{"compound": "Lu6In2S11O", "space_group": "P1, triclinic", "method": "MACE-MPA-0 (machine-learned potential)", "formation energy per atom [eV atom⁻¹]": -1.74}
{"compound": "Lu3InS6 (lutetium indium sulfide)", "space_group": "R-3, rhombohedral", "method": "MACE-MPA-0 (machine-learned potential)", "formation energy per atom [eV atom⁻¹]": -1.64}
{"compound": "HfZrTiS2Se4", "space_group": "P-1, triclinic", "method": "r²SCAN+D3(BJ)", "formation energy per atom [eV atom⁻¹]": -1.57}
{"compound": "intermetallic Pd2In3", "space_group": "P-3m1, trigonal", "method": "HSE", "remark": "doubtful: it includes the strain energy of another functional's geometry", "formation energy per atom [eV atom⁻¹]": -0.66, "measured": "formation enthalpy = -276.1 kJ/mol (powder, 320 K, tin solution calorimetry)"}
{"compound": "La2AsSb", "space_group": "P63/mmc, hexagonal", "method": "r²SCAN", "formation energy per atom [eV atom⁻¹]": -1.61}
{"compound": "intermetallic W7Ni6", "space_group": "R-3m, rhombohedral", "method": "r²SCAN+rVV10", "formation energy per atom [eV atom⁻¹]": 0.03}
{"compound": "ZrNbSn2Se8", "space_group": "Pm", "method": "rev-vdW-DF2", "formation energy per atom [eV atom⁻¹]": -0.67}
{"compound": "Ta5MoPt10", "space_group": "Immm", "method": "HSE", "formation energy per atom [eV atom⁻¹]": -0.71}
{"compound": "Mo2ReS4Se2", "space_group": "Cm", "method": "rev-vdW-DF2", "formation energy per atom [eV atom⁻¹]": -0.71}
{"compound": "Ca3Mg4Sc", "space_group": "P4/mmm", "method": "GGA-PBEsol", "formation energy per atom [eV atom⁻¹]": -0.06}
{"compound": "intermetallic TaMo3Ir8Co4", "space_group": "Cm, monoclinic", "method": "HSE", "formation energy per atom [eV atom⁻¹]": -0.14}
{"compound": "intermetallic LaRhGa", "space_group": "P63/mmc, hexagonal", "method": "GGA-PBEsol", "formation energy per atom [eV atom⁻¹]": -0.74}
{"compound": "intermetallic W2Ru2Cu3Ni", "space_group": "Fmmm, orthorhombic", "method": "MACE-MPA-0 (machine-learned potential)", "formation energy per atom [eV atom⁻¹]": 0.20}
{"compound": "intermetallic YCo4Sn6", "space_group": "I-42m, tetragonal", "method": "OFR2", "remark": "doubtful: it includes the strain energy of another functional's geometry", "formation energy per atom [eV atom⁻¹]": -0.24}
{"compound": "SnGe (tin germanide)", "space_group": "C2/m, monoclinic", "method": "SG4", "remark": "doubtful: it includes the strain energy of another functional's geometry", "formation energy per atom [eV atom⁻¹]": 0.03}
{"compound": "Rb2AuBr4", "space_group": "P4/mmm", "method": "PET-OMAD-S (machine-learned potential)", "formation energy per atom [eV atom⁻¹]": -1.17}
{"compound": "Pb5Sn2S7 (lead tin sulfide)", "space_group": "P-1, triclinic", "method": "SOGGA", "remark": "doubtful: it includes the strain energy of another functional's geometry", "formation energy per atom [eV atom⁻¹]": -0.50}
{"compound": "BaSbSe2F", "space_group": "P21/c, monoclinic", "method": "rev-vdW-DF2", "remark": "doubtful: it includes the strain energy of another functional's geometry", "formation energy per atom [eV atom⁻¹]": -1.75}
{"compound": "BaCuAs (barium copper arsenide)", "space_group": "I41md, tetragonal", "method": "PET-OMat-S+D3(BJ) (machine-learned potential)", "formation energy per atom [eV atom⁻¹]": -0.68}
{"compound": "TaPt2Se2S3Te", "space_group": "Cm, monoclinic", "method": "rev-vdW-DF2", "formation energy per atom [eV atom⁻¹]": -0.52}
{"compound": "intermetallic Ta5Mo4", "space_group": "I4/mmm, tetragonal", "method": "r²SCAN-L", "remark": "doubtful: it includes the strain energy of another functional's geometry", "formation energy per atom [eV atom⁻¹]": -0.16}
{"compound": "InSiS3", "space_group": "P-31m, trigonal", "method": "rev-vdW-DF2", "formation energy per atom [eV atom⁻¹]": -0.69}
{"compound": "Zr3Ti2N5 (zirconium titanium nitride)", "space_group": "Immm, orthorhombic", "method": "r²SCAN+D3(BJ)+SOC", "formation energy per atom [eV atom⁻¹]": -1.97}
{"compound": "Ca2Pd3Sb2 (calcium palladium antimonide)", "space_group": "C2/m, monoclinic", "method": "r²SCAN", "formation energy per atom [eV atom⁻¹]": -0.82}
{"compound": "Sr3CaO12 (strontium calcium oxide)", "space_group": "C2, monoclinic", "method": "GGA-PBEsol", "formation energy per atom [eV atom⁻¹]": -1.47}
{"compound": "intermetallic Cr12Ir3Rh", "space_group": "Fm-3, cubic", "method": "r²SCAN", "remark": "doubtful: a missing or small moment may come from starting with too little spin, or none", "formation energy per atom [eV atom⁻¹]": 0.19}
{"compound": "Sr2TiRuO6 (strontium titanium ruthenium oxide)", "space_group": "Fm-3m, cubic", "method": "r²SCAN+D3(BJ)-ATM", "formation energy per atom [eV atom⁻¹]": -2.81}
{"compound": "intermetallic CoInSn", "space_group": "P4/mbm, tetragonal", "method": "GGA-PBEsol", "formation energy per atom [eV atom⁻¹]": -0.09}
{"compound": "BaAg2AlSe4 (barium silver aluminum selenide)", "space_group": "I222, orthorhombic", "method": "HSE", "remark": "doubtful: it includes the strain energy of another functional's geometry", "formation energy per atom [eV atom⁻¹]": -0.97}
{"compound": "Y8C2Bi3Sb", "space_group": "Amm2, orthorhombic", "method": "r²SCAN", "formation energy per atom [eV atom⁻¹]": -0.89}
{"compound": "ScAlInGaO6", "space_group": "R3", "method": "GGA-PBEsol", "formation energy per atom [eV atom⁻¹]": -2.56}
{"compound": "intermetallic Ru2PtNiAl4", "space_group": "R-3m, rhombohedral", "method": "r²SCAN+rVV10", "formation energy per atom [eV atom⁻¹]": -0.84}